PBr7 (Pnma): calculated and measured properties

### Volume
| source | value | notes |
|---|---|---|
| r2SCAN+rVV10 | 32.07 Å³/atom | calculated |
| measured | 34.08 Å³/atom | diffraction |